DFT results

According to rVV10, monoclinic ordered InSi<sub>0.5</sub>Ge<sub>0.5</sub>S<sub>3</sub> (space group Cm, No. 8) has a calculated density of 3.763 g/cm3, a mean nearest-neighbour distance of 2.298 Å, an a-axis lattice constant of 12.18 Å, a unit cell dimension b of 3.647 Å, a lattice parameter β (conventional cell) of 91.70 degrees and an average distance from Ge to its 4 nearest neighbors of 2.280 Å.
At the DFT-r2SCAN level, SiGeN2 (space group Pmn21) shows a calculated density of 3.939 g/cm3, a mean nearest-neighbour distance of 1.751 Å, an a-axis lattice constant of 2.965 Å, a unit cell dimension b of 4.923 Å, a lattice constant c of 7.436 Å and an average distance from Si to its 3 nearest neighbors of 1.729 Å.
At the DFT-r2SCAN level, cubic HfNiCuAl (space group F-43m, No. 216) shows a calculated density of 9.603 g/cm3, a mean nearest-neighbour distance of 2.640 Å, an a-axis lattice constant of 6.097 Å and an average distance from the Hf site to its 8 nearest neighbors of 2.640 Å.
According to DFT-r2SCAN, cubic CrPdFe<sub>4</sub> (space group F-43m, No. 216) has a calculated density of 7.906 g/cm3, a mean nearest-neighbour distance of 2.549 Å, an a-axis lattice constant of 6.845 Å and an average distance from Fe to its 6 nearest neighbors of 2.420 Å.
According to DFT-r2SCAN, AlInPBi (space group Pmm2) has a calculated density of 5.562 g/cm3, a mean nearest-neighbour distance of 2.557 Å, an a-axis lattice constant of 4.252 Å, a unit cell dimension b of 4.349 Å, a lattice constant c of 6.163 Å and an average distance from the P site to its 4 nearest neighbors of 2.534 Å.
According to r²SCAN+D3(BJ), monoclinic CuBr<sub>3</sub> (space group C2/m, No. 12) has a calculated density of 5.093 g/cm3, a mean nearest-neighbour distance of 2.430 Å, an a-axis lattice constant of 6.274 Å, a unit cell dimension b of 11.06 Å, a lattice constant c of 5.916 Å and a lattice parameter β (conventional cell) of 105.5 degrees.
In the lab, NdSF (tetragonal PbFCl type, P4/nmm) shows a density of 6.06 g/cm³ (X-ray density). At the DFT-PBEsol level, orthorhombic NdSF (space group Cmme, No. 67) shows a calculated density of 6.298 g/cm3, a mean nearest-neighbour distance of 2.610 Å, an a-axis lattice constant of 5.502 Å, a unit cell dimension b of 5.504 Å, a lattice constant c of 6.802 Å and an average distance from the S site to its 13 nearest neighbors of 3.100 Å.
At the r²SCAN+rVV10 level, monoclinic ordered WSe<sub>0.5</sub>STe<sub>0.5</sub> (space group Cm, No. 8) shows a calculated density of 8.528 g/cm3, a mean nearest-neighbour distance of 2.478 Å, an a-axis lattice constant of 27.18 Å, a unit cell dimension b of 3.287 Å, a lattice constant c of 5.665 Å and a lattice parameter β (conventional cell) of 100.8 degrees.
At the DFT-r2SCAN level, monoclinic Ga<sub>2</sub>Al<sub>4</sub>PNAs<sub>4</sub> (space group Cm, No. 8) shows a calculated density of 4.105 g/cm3, a mean nearest-neighbour distance of 2.209 Å, an a-axis lattice constant of 6.631 Å, a unit cell dimension b of 11.53 Å, a lattice constant c of 6.625 Å and a lattice parameter β (conventional cell) of 109.0 degrees.
At the DFT-r2SCAN level, rhombohedral SrInGaSnO<sub>6</sub> (space group R3, No. 146) shows a calculated density of 6.420 g/cm3, a mean nearest-neighbour distance of 2.056 Å, an a-axis lattice constant of 5.435 Å, a lattice constant c of 14.77 Å and an average distance from the Ga site to its 6 nearest neighbors of 2.029 Å.
At the DFT-r2SCAN level, tetragonal Ag<sub>3</sub>BiTe<sub>4</sub> (space group I4/mmm, No. 139) shows a calculated density of 7.935 g/cm3, a mean nearest-neighbour distance of 2.952 Å, an a-axis lattice constant of 6.049 Å, a lattice constant c of 11.93 Å and an average distance from the Ag site to its 6 nearest neighbors of 3.001 Å.
At the DFT-r2SCAN level, orthorhombic Zr<sub>3</sub>N<sub>2</sub>O<sub>3</sub> (space group Cmcm, No. 63) shows a calculated density of 5.064 g/cm3, a mean nearest-neighbour distance of 2.105 Å, an a-axis lattice constant of 4.048 Å, a unit cell dimension b of 10.64 Å, a lattice constant c of 10.65 Å and an average distance from the Zr site to its 6 nearest neighbors of 2.156 Å.
According to DFT-r2SCAN, rhombohedral K<sub>3</sub>LuBr<sub>6</sub> (space group R3, No. 146) has a calculated density of 3.427 g/cm3, a mean nearest-neighbour distance of 2.902 Å, an a-axis lattice constant of 7.985 Å, a lattice constant c of 20.32 Å and an average distance from the K site to its 6 nearest neighbors of 3.310 Å.
According to r²SCAN+D3(BJ), triclinic ordered Zn<sub>0.5</sub>Cd<sub>0.5</sub>AlI<sub>4</sub> (space group P1, No. 1) has a calculated density of 4.425 g/cm3, a mean nearest-neighbour distance of 2.535 Å, an a-axis lattice constant of 7.339 Å, a unit cell dimension b of 7.352 Å, a lattice constant c of 10.32 Å and a mean distance between the I site and its first-shell neighbors of 2.546 Å.
According to DFT-r2SCAN, tetragonal Mg<sub>4</sub>CuSi (space group I422, No. 97) has a calculated density of 2.846 g/cm3, a mean nearest-neighbour distance of 2.696 Å and an average distance from the Si site to its 10 nearest neighbors of 2.732 Å.
At the DFT-r2SCAN level, rhombohedral V<sub>4</sub>Nb (space group R-3m, No. 166) shows a calculated density of 6.921 g/cm3, a mean nearest-neighbour distance of 2.587 Å, an a-axis lattice constant of 4.293 Å, a lattice constant c of 13.38 Å and an average distance from the Nb site to its 8 nearest neighbors of 2.666 Å.
At the DFT-HSE06 level, KRb4CuO2Se (space group P4/mmm) shows a calculated density of 3.307 g/cm3, a mean nearest-neighbour distance of 2.550 Å, an a-axis lattice constant of 5.610 Å, a lattice constant c of 8.862 Å and an average distance from the Rb site to its 2 nearest neighbors of 2.829 Å.
At the DFT-r2SCAN level, hexagonal La<sub>2</sub>CuSi<sub>3</sub> (space group P-6m2, No. 187) shows a calculated density of 5.486 g/cm3, a mean nearest-neighbour distance of 2.660 Å, an a-axis lattice constant of 4.134 Å, a lattice constant c of 8.705 Å and an average distance from the Cu site to its 3 nearest neighbors of 2.387 Å.
At the DFT-r2SCAN level, orthorhombic La<sub>2</sub>Zn<sub>2</sub>Sn (space group Immm, No. 71) shows a calculated density of 6.840 g/cm3, a mean nearest-neighbour distance of 2.881 Å, an a-axis lattice constant of 4.370 Å, a unit cell dimension b of 6.066 Å, a lattice constant c of 9.658 Å and an average distance from the Zn site to its 10 nearest neighbors of 3.131 Å.
According to DFT-HSE06, rhombohedral NiYScSiO<sub>6</sub> (space group R3, No. 146) has a calculated density of 5.238 g/cm3, a mean nearest-neighbour distance of 1.880 Å, an a-axis lattice constant of 5.250 Å, a lattice constant c of 12.61 Å, an average distance from Y to its 3 nearest neighbors of 2.168 Å and an average distance from Sc to its 3 nearest neighbors of 2.109 Å.
At the DFT-r2SCAN level, rhombohedral GaAsTe<sub>2</sub> (space group R-3m, No. 166) shows a calculated density of 6.371 g/cm3, a mean nearest-neighbour distance of 2.955 Å, an a-axis lattice constant of 4.188 Å, a lattice constant c of 20.59 Å and an average distance from the As site to its 6 nearest neighbors of 2.945 Å.
When LaPt5 (P6/mmm) is measured, a = 5.393, c = 4.381 Å (polycrystal, X-ray diffraction). According to DFT-PBEsol, LaPt5 (space group P6/mmm) has a calculated density of 16.90 g/cm3, a mean nearest-neighbour distance of 2.751 Å, an a-axis lattice constant of 5.377 Å, a lattice constant c of 4.371 Å and an average distance from the La site to its 18 nearest neighbors of 3.345 Å.
According to DFT-r2SCAN, hexagonal Ti<sub>3</sub>IrPdIn<sub>3</sub> (space group P-6, No. 174) has a calculated density of 9.111 g/cm3, a mean nearest-neighbour distance of 2.714 Å, an a-axis lattice constant of 7.343 Å, a lattice constant c of 3.070 Å and an average distance from the Pd site to its 11 nearest neighbors of 2.840 Å.
According to DFT-r2SCAN, Rb2Na2MgZn3P4 (space group Fmm2) has a calculated density of 3.317 g/cm3, a mean nearest-neighbour distance of 2.712 Å, an a-axis lattice constant of 8.281 Å, a unit cell dimension b of 8.359 Å, a lattice constant c of 16.24 Å and an average distance from Rb to its 13 nearest neighbors of 3.704 Å.
At the DFT-PBEsol level, orthorhombic CaPd<sub>2</sub>Pt<sub>2</sub>Ag (space group Imm2, No. 44) shows a calculated density of 12.02 g/cm3, a mean nearest-neighbour distance of 2.782 Å, an a-axis lattice constant of 5.268 Å, a unit cell dimension b of 5.275 Å, a lattice constant c of 7.469 Å and an average distance from the Ca site to its 16 nearest neighbors of 3.127 Å.
At the DFT-r2SCAN level, monoclinic MgV<sub>2</sub>O<sub>6</sub> (space group C2/m, No. 12) (at 4 GPa) shows a calculated density of 3.877 g/cm3, a mean nearest-neighbour distance of 1.745 Å, a minimum first-shell distance around V of 1.674 Å, a maximum first-shell V–neighbour separation r<sub>max</sub> of 2.121 Å and a volume change of -18.37 %.
According to DFT-r2SCAN, Ba3SrCu4Sb4 (space group C2/m) has a calculated density of 6.031 g/cm3, a mean nearest-neighbour distance of 2.925 Å, an a-axis lattice constant of 20.45 Å, a unit cell dimension b of 4.575 Å, a lattice constant c of 7.924 Å and a lattice parameter β (conventional cell) of 112.8 degrees.
At the r²SCAN+D3(BJ) level, monoclinic NbW<sub>3</sub>S<sub>8</sub> (space group C2/m, No. 12) shows a calculated density of 6.812 g/cm3, a mean nearest-neighbour distance of 2.422 Å, an a-axis lattice constant of 11.25 Å, a unit cell dimension b of 6.495 Å, a lattice constant c of 8.230 Å and a lattice parameter β (conventional cell) of 133.1 degrees.
According to DFT-HSE06, orthorhombic Sc<sub>2</sub>Y<sub>3</sub>AlN<sub>6</sub> (space group Cmmm, No. 65) has a calculated density of 5.142 g/cm3, a mean nearest-neighbour distance of 2.205 Å, an a-axis lattice constant of 4.700 Å, a unit cell dimension b of 13.66 Å, a lattice constant c of 4.702 Å and an average distance from the Y site to its 6 nearest neighbors of 2.365 Å.
According to DFT-r2SCAN, hexagonal KGeSb (space group P6<sub>3</sub>mc, No. 186) has a calculated density of 4.024 g/cm3, a mean nearest-neighbour distance of 2.970 Å, an a-axis lattice constant of 4.148 Å, a lattice constant c of 12.93 Å and an average distance from the K site to its 7 nearest neighbors of 3.557 Å.
At the DFT-r2SCAN level, trigonal Sn<sub>5</sub>GeSi<sub>3</sub>C<sub>3</sub> (space group P31m, No. 157) shows a calculated density of 5.283 g/cm3, a mean nearest-neighbour distance of 2.274 Å, an a-axis lattice constant of 6.634 Å, a lattice constant c of 6.486 Å, a mean nearest-neighbor distance d<sub>NN</sub>(Ge) of 2.126 Å and a mean nearest-neighbor distance d<sub>NN</sub>(Sn) of 2.280 Å.
According to DFT-r2SCAN, tetragonal PtAu (space group P4/nmm, No. 129) (2 + 2 superlattice) has a calculated density of 19.90 g/cm3, a mean nearest-neighbour distance of 2.801 Å, an a-axis lattice constant of 2.828 Å, a lattice constant c of 8.183 Å, an average distance from Au to its 12 nearest neighbors of 2.877 Å and an average distance from Pt to its 12 nearest neighbors of 2.824 Å.